DFT results

Crystal, Space group, System, Theory, Remark, Theoretical band gap Eg [eV], experimental value
Zr2TiVC4, R3m, "(11-20) face, 7.9-Å-thick slab", hybrid DFT (HSE06), -, 0.00, -
Zr4Ga2BC, P2/m, -, r2SCAN+SOC, -, 0.00, -
Ir2In3, -, "(0001) slab, thickness ≈ 11 Å", rev-vdW-DF2, -, 0.00, -
LiCrBr4, P2/m, "2D form, 2 monolayers", TASK, -, 0.96, -
MgCdTe2, Pmn21, "(100) surface, 11.4 Å film", HISS, -, 3.14, -
Sr2ScBiO6, R-3, -, DFT (LDA), -, 2.06, -
IrPdNi2Si2, P4mm, -, HSE12, -, 0.00, -
Co2Pd2Ni, R3m, "(11-20) face, 5.2-Å-thick slab", hybrid DFT (HSE06), -, 0.00, -
MgPtCuIn, F-43m, "(110) face, 4.5-Å-thick slab", HSEsol, -, 0.00, -
barium hexafluoronickelate(IV), -, "(11-20) slab, ≈11 Å thick, F → Br substitution at the outermost F sites", hybrid DFT (HSE06), "doubtful: the run may have ended in a false, metastable or unconverged electronic or spin state", 0.00, -
SrAuP, I41md, "(100) face, 8.5-Å-thick slab", DFT-PBEsol, -, 0.00, -
GdHg, -, "(110) slab, ≈13 Å thick, Gd → Lu substitution at the outermost Gd sites", hybrid DFT (HSE06), -, 0.00, -
MgZnS2, P3m1, "(11-20) face, 7.8-Å-thick slab", DFT-PBEsol, -, 2.96, -
Ti2CoZn, P4/mmm, -, hybrid DFT (HSE06), -, 0.00, -
ZrNi5B2, Immm, "(100) face, 6.7-Å-thick slab", DFT (r2SCAN), -, 0.00, -
CsCl-type CaPd, Pm-3m, "(110) face, 7.4-Å-thick slab", HISS, -, 0.00, -
Rb3TlLa2In2O8, C2/m, -, DFT (r2SCAN), -, 2.22, -
Ag2SnTiS4, Pmn21, -, HISS, -, 2.09, -
PdPtAg2O4, P2/m, -, WC, -, 0.00, -
HfCuZn, P-6m2, "(11-20) face, 12.8-Å-thick slab", TASK, -, 0.00, -
Pb2SeTe, R3m, "(11-20) face, 8.7-Å-thick slab", HSEsol, -, 1.83, "bulk PbSe0.5Te0.5 (alloy, Fm-3m): band gap 0.3 eV (300 K, optical gap)"
Ag3AuS2, Ibam, "(010) surface, 6.3 Å film", hybrid DFT (HSE06), -, 2.71, -
Au4Cu3In, Fmmm, -, WC, -, 0.00, -
Ga4B2N4AsP, Cm, -, r2SCAN+rVV10, -, 1.32, -
VNi, -, "(110) slab, ~9 Å slab cut parallel to {100} of the cubic parent structure, with Pt occupying the outermost Ni sites", hybrid DFT (HSE06), -, 0.00, -
Ti3Ga, Pmmn, -, HISS, -, 0.00, -
Si4Se3S, C2, -, HISS, -, 0.98, -
Cs5HF4, I4/m, -, HSE12s, -, 4.46, -
MgLa2SnO6, R-3, -, hybrid DFT (HSE06), -, 6.06, -
FeCoPt, I4mm, "(100) surface, 4.0 Å film", HSE12s, -, 0.00, -
PbVAsO6, P312, "(11-20) face, 5.0-Å-thick slab", hybrid DFT (HSE06), -, 4.03, -
NbTeSeI2, C2/m, -, rev-vdW-DF2, -, 0.32, -